{"compound": "cubic Ti₃NiSi₈", "space_group": "Pm3̄m, no. 221", "method": "DFT-PBE", "mean density of states in a window of roughly ±0.4 eV centred on EF [states/eV per atom]": 0.653}
{"compound": "CoBrCl", "system": "nanosheet", "method": "HSEsol", "remark": "doubtful: the run may have ended in a false, metastable or unconverged electronic or spin state", "theoretical band gap [eV]": 2.61}
{"compound": "orthorhombic ordered Sc₀.₇₅In₀.₂₅N", "space_group": "Pmmm, no. 47", "system": "[100]–[010] shear strain: +4.5%", "method": "PBEsol0", "theoretical min. direct gap [eV]": 2.329}
{"compound": "Ta3MoSe6", "space_group": "R3", "method": "DFT-PBEsol", "density [g/cm³]": 9.346, "average nearest-neighbour interatomic distance [Å]": 2.549, "cell length a [Å]": 6.020, "c-axis length [Å]": 18.90, "average distance from the Se site to its 4 nearest neighbors [Å]": 2.569}
{"compound": "monoclinic Br₂Cl₃F₃", "space_group": "Cm, no. 8", "system": "under uniaxial strain of -3.6% in the [010] direction", "method": "PBE+D3(BJ)", "remark": "doubtful", "mh* (harmonic average over directions) [m_e]": 3.181}
{"compound": "SnWO5", "space_group": "Pmn21", "method": "DFT-PBEsol", "cell length a [Å]": 3.797, "lattice constant b [Å]": 3.858, "c-axis length [Å]": 13.45, "density [g/cm³]": 6.446, "average nearest-neighbour interatomic distance [Å]": 1.887, "distance from oxygen to the closest atom in its first coordination shell [Å]": 1.787}
{"compound": "orthorhombic ordered AlSb₀.₇₅P₀.₂₅", "space_group": "Amm2, no. 38", "system": "Imm2 ordering", "method": "DFT-PBEsol", "energy difference ΔE with respect to the P4̄3m ordered configuration [meV per atom]": 9.590}
{"compound": "cubic Ag", "space_group": "Im3̄m, no. 229", "method": "EAM (force field)", "V/N [A^3/atom]": 17.2, "measured": "Ag (Fm-3m): volume 16.87 Å³/atom (diffraction)"}
{"compound": "Ag3Sb", "space_group": "Pmm2", "method": "PET-OMat-S (machine-learned potential)", "V/N [A^3/atom]": 20.2, "measured": "volume 18.69 Å³/atom (diffraction)"}
{"compound": "rhombohedral Ca₄ZnO₅", "space_group": "R3̄m, no. 166", "method": "DFT-PBEsol", "electron effective mass [m_e]": 0.55}
{"compound": "trigonal Pb₅C₃Ge₂", "space_group": "P3m1, no. 156", "system": "at 3 GPa", "method": "rev-vdW-DF2", "theoretical band gap [eV]": 0.00}
{"compound": "CsCa4AsO3", "space_group": "P-6m2", "method": "DFT-PBE", "electron effective mass [m_e]": 0.36}
{"compound": "orthorhombic In₂BAs₃", "space_group": "Imm2, no. 44", "method": "PET-OMat-S (machine-learned potential)", "lowest zone-centre optic mode frequency (negative when imaginary) [cm⁻¹]": 51.01}
{"compound": "trigonal Cr₅Te₈", "space_group": "P3̄m1, no. 164", "system": "at 2 GPa", "method": "DFT (LDA)", "mean density of states in a window of roughly ±0.4 eV centred on EF [states/eV per atom]": 0.460, "spin polarization around the Fermi energy [%]": 64.15, "maximum local spin moment [Bohr magnetons]": 3.381}
{"compound": "trigonal ordered In₀.₂₅Ga₀.₇₅Se", "space_group": "P3m1, no. 156", "system": "under uniaxial strain of +1.2% in the [112̄0] direction", "method": "revPBE+D3(BJ)", "V/N [A^3/atom]": 26.0}
{"compound": "MoS₂", "system": "nanosheet, with the lattice vectors of MoSe₂", "method": "MS2", "remark": "without LO-TO splitting", "highest optical phonon frequency at Γ [cm⁻¹]": 460}
{"compound": "monoclinic CSi₄", "space_group": "C2, no. 5", "method": "DFT-PBE", "theoretical band gap [eV]": 0.65, "measured": "Si0.8C0.2 (alloy, amorphous): band gap 2.0 eV (film, plasma-deposited from SiH4 and C2H4)"}
{"compound": "BaZn2", "space_group": "Imma", "system": "-2% biaxial strain in the (001) plane", "method": "DFT-PBE", "theoretical band gap [eV]": 0.00}
{"compound": "cubic CdSrCrBiSe₆", "space_group": "F4̄3m, no. 216", "method": "DFT-PBE", "net magnetization [μ_B/atom]": 0.26}
{"compound": "Mo2Sn3S10", "space_group": "C2/m", "system": "+2.4% uniaxial strain along [010], other dimensions held", "method": "rev-vdW-DF2", "strain energy [meV per atom]": 4.697, "σ_uniaxial (tensile > 0) [GPa]": 2.942}
{"compound": "hexagonal ordered K₁.₅Li₁.₅Bi", "space_group": "P6̄m2, no. 187", "method": "PET-OMat-S (machine-learned potential)", "heat of formation [eV atom⁻¹]": -0.27}
{"compound": "orthorhombic ordered In₀.₅Al₀.₅P₀.₅As₀.₅", "space_group": "Pmm2, no. 25", "method": "DFT-PBE", "longest center-to-vertex distance in the Al coordination polyhedron [Å]": 2.485}
{"compound": "Nb3MoN4", "space_group": "Pmm2", "system": "+3% uniaxial strain along [010]", "method": "PET-OMat-S (machine-learned potential)", "strain energy [meV per atom]": 16.44, "σ_uniaxial (tensile > 0) [GPa]": 15.97}
{"compound": "brownmillerite Ba₂In₂O₅", "system": "under uniaxial strain of -0.75% in the [100] direction", "method": "DFT-PBEsol", "strain energy [meV per atom]": 0.278, "σ_uniaxial (tensile > 0) [GPa]": -0.661}